Calculated properties

formula & symmetry & case & method & result & observed \\
\hline
NiRu & #123 & cell parameters taken from NiFe & PBEsol & C33 567.5 GPa; C44 275.6 GPa; largest atomic spin magnetic moment 0.000 μ_B; Voigt-Reuss-Hill Poisson ratio ν_VRH 0.318; polycrystalline longitudinal sound velocity 7.549 km/s; isotropic aggregate VS 3.901 km/s & - \\
SrBaF4 & P4/mmm & - & PBE & C33 103.0 GPa; C44 24.57 GPa; Voigt-Reuss-Hill Poisson ratio ν_VRH 0.301; polycrystalline longitudinal sound velocity 4.613 km/s; isotropic aggregate VS 2.462 km/s; Debye characteristic temperature from elastic data 308.4 K & - \\
TaWCN & #156 & - & PBEsol & C33 895.4 GPa; C44 271.6 GPa & - \\
RbZnScN₂ & #115 & - & PBE & C33 82.02 GPa; C44 1.55 GPa; Voigt-Reuss-Hill Poisson ratio ν_VRH 0.344 & - \\
wurtzite CdTe & #186 & - & r2SCAN & C33 70.30 GPa; C44 11.43 GPa; Voigt-Reuss-Hill Poisson ratio ν_VRH 0.349; polycrystalline longitudinal sound velocity 3.218 km/s; isotropic aggregate VS 1.551 km/s; Debye characteristic temperature from elastic data 158.3 K & CdTe (phase not stated): Debye temperature = 158 K (low-temperature limit); CdTe (zincblende, F-43m): Poisson's ratio = 0.41, longitudinal speed of sound = 3.4 km/s (300 K), transverse speed of sound = 1.7 km/s (300 K) \\
Ga₂PAs & #115 & - & LDA & C33 129.0 GPa; C44 63.85 GPa; Voigt-Reuss-Hill Poisson ratio ν_VRH 0.242; empirical-model Hv 7.679 GPa; polycrystalline longitudinal sound velocity 5.540 km/s; isotropic aggregate VS 3.232 km/s & - \\
LiZnVS₄ & #82 & under 0.5 GPa pressure & PBE & C33 48.29 GPa; C44 13.72 GPa; Voigt-Reuss-Hill Poisson ratio ν_VRH 0.299; polycrystalline longitudinal sound velocity 3.911 km/s; isotropic aggregate VS 2.093 km/s; Debye characteristic temperature from elastic data 246.2 K & - \\
Ag₂Bi₃ & #164 & - & PBE+D3(BJ) & C33 75.74 GPa; C44 10.42 GPa & - \\
Ti₃Mo₃C₂P₄ & #164 & - & PBEsol & C33 446.3 GPa; C44 132.8 GPa; Voigt-Reuss-Hill Poisson ratio ν_VRH 0.255; polycrystalline longitudinal sound velocity 7.869 km/s; isotropic aggregate VS 4.515 km/s; Debye characteristic temperature from elastic data 634.9 K & - \\
AlGaN2 & R3m & - & PBE & C33 395.6 GPa; C44 94.72 GPa & - \\
SnCdS₂ & #123 & - & rVV10 & C33 121.7 GPa; C44 21.90 GPa & - \\
CaMg₂Bi₂ & #164 & - & PBE+D3(BJ) & C33 66.00 GPa; C44 27.51 GPa; Voigt-Reuss-Hill Poisson ratio ν_VRH 0.241; polycrystalline longitudinal sound velocity 3.553 km/s; isotropic aggregate VS 2.075 km/s; Debye characteristic temperature from elastic data 222.6 K & - \\
InBP₂ & #115 & - & revPBE & C33 181.8 GPa; C44 63.93 GPa & - \\
ferroelectric LiTaO₃ & #161 & - & LDA & C33 284.8 GPa; C44 101.6 GPa & C33 = 275 GPa (single crystal, 298 K), C44 = 96 GPa (single crystal, 298 K, constant field) \\
WZ GaAs & - & - & r2SCAN & C33 173.6 GPa; C44 37.31 GPa; Voigt-Reuss-Hill Poisson ratio ν_VRH 0.235; empirical-model Hv 7.056 GPa; polycrystalline longitudinal sound velocity 5.058 km/s; isotropic aggregate VS 2.976 km/s & GaAs (F-43m): Poisson's ratio = 0.244 (isotropic average of measured elastic constants), Knoop hardness = 7.35 GPa (Knoop microindentation), longitudinal speed of sound = 5.12 km/s, transverse speed of sound = 3.35 km/s (single crystal, 300 K, piezoelectrically active shear mode) \\
SnSi5 & P3m1 & - & r2SCAN & C33 180.5 GPa; C44 50.81 GPa; Voigt-Reuss-Hill Poisson ratio ν_VRH 0.220; empirical-model Hv 8.600 GPa; polycrystalline longitudinal sound velocity 7.031 km/s; isotropic aggregate VS 4.214 km/s & - \\
Ta₂NbGe₃ & #164 & - & r2SCAN & C33 211.1 GPa; C44 124.8 GPa; Voigt-Reuss-Hill Poisson ratio ν_VRH 0.298; polycrystalline longitudinal sound velocity 4.974 km/s; isotropic aggregate VS 2.670 km/s; Debye characteristic temperature from elastic data 339.2 K & - \\
In₂Ga₃N₅ & #160 & - & PBEsol & C33 336.7 GPa; C44 59.49 GPa & - \\
SrAl₂Te₄ & #97 & cell parameters taken from BaAl₂Te₄ & PBEsol & C33 61.62 GPa; C44 15.70 GPa; Voigt-Reuss-Hill Poisson ratio ν_VRH 0.235; polycrystalline longitudinal sound velocity 2.852 km/s; isotropic aggregate VS 1.679 km/s; Debye characteristic temperature from elastic data 171.0 K & - \\
CdS & #194 & - & PBEsol & C33 146.5 GPa; C44 7.81 GPa & - \\
2H-WSe₂ & #194 & - & LDA & C33 73.04 GPa; C44 25.67 GPa; Voigt-Reuss-Hill Poisson ratio ν_VRH 0.201 & WSe2 (2H, P63/mmc): C33 = 52.1 GPa (few layers, 300 K, Raman spectroscopy with linear chain analysis), C44 = 18.6 GPa (few layers, 300 K, Raman spectroscopy with linear chain analysis) \\
NbSnS₄ & #164 & - & PBE+D3(BJ) & C33 43.51 GPa; C44 15.18 GPa; Voigt-Reuss-Hill Poisson ratio ν_VRH 0.223 & - \\
Sr₂HfZrO₆ & #123 & under 6 GPa pressure & PBEsol & C33 412.6 GPa; C44 81.03 GPa & - \\
cadmoselite (CdSe) & - & - & PBEsol & C33 82.38 GPa; C44 12.69 GPa; Voigt-Reuss-Hill Poisson ratio ν_VRH 0.370; polycrystalline longitudinal sound velocity 3.576 km/s; isotropic aggregate VS 1.623 km/s; Debye characteristic temperature from elastic data 178.8 K & C33 = 84.5 GPa (at room temperature, on a single crystal), C44 = 13 GPa (hexagonal, 298 K, ultrasound), Poisson's ratio = 0.37, longitudinal speed of sound = 3.86 km/s (300 K), transverse speed of sound = 1.54 km/s (single crystal, 300 K, piezoelectrically active shear mode), Debye temperature = 181 K \\